Calculated properties

formula; symmetry; system; measured; method; calculated E_g [eV]
ordered Ga0.5Sc0.5N; #156; cell parameters taken from GaAlN2; -; PBEsol; 3.0
TiSi2O6; #21; at 6 GPa; -; mBJ; 5.2
ordered Sn0.2Si0.8C; #8; +1% uniaxial deformation along [010]; -; PBE0+D3(BJ)-ATM; 2.7
TaO2F; P42/mmc; -1.6% biaxial strain in the (100) plane; unstrained TaO2F (perovskite-type with empty A site, Pm-3m): band gap 4.1 eV (powder, diffuse reflectance); HSE06@PBE; 4.0
IrNi3GeSi3; #6; -; -; revPBE; 0.0
AgAlTe2; #122; -; band gap 2.3 eV; HSE06@PBE; 1.9
Ca2TeO5; #15; -; -; LAK; 3.4
wurtzite GaN; -; -; band gap 3.39 eV (300 K); optB88-vdW; 1.6
α-Mg3Sb2; -; -2.25% equibiaxial strain in (0001); unstrained Mg3Sb2 (α, P-3m1): band gap 0.82 eV (298 K); HSEsol; 0.7
NbNH; #31; cell parameters taken from NbNF; -; PBEsol; 0.0
SrPd2As2; #129; -; SrPd2As2 (I4/mmm): band gap 0 eV (a metal, no gap); optB88-vdW; 0.0
4H-SiC; #186; -0.8% equibiaxial strain in (0001); unstrained SiC (4H, P63mc): band gap 3.2 eV (298 K); GW (G0W0 from PBE); 3.0